| Formula | Space group | Theory | Atomic volume [Å³ per atom] | measured |
|---|---|---|---|---|
| ZrTi₂Co | Pnma | r2SCAN | 16.8 | - |
| K2Cd(SeO3)2 | R-3m | r2SCAN | 16.1 | volume 16.14 Å³/atom (298 K, diffraction) |
| RbLiZrS₃ | Cmcm | r2SCAN | 23.2 | - |
| Sr2Pd3CuSb4 | P-4m2 | r2SCAN | 23.3 | - |
| LaMg₂Al₂ | I4/mmm | r2SCAN | 24.2 | - |
| AcScO₃ | Imma | r2SCAN | 13.9 | - |
| Mg₂NiAu₄ | I4/mmm | r2SCAN | 17.3 | - |
| C₁₁H₁₆Cl₂HgN₄ | P1̄ | r2SCAN+rVV10 | 10.1 | - |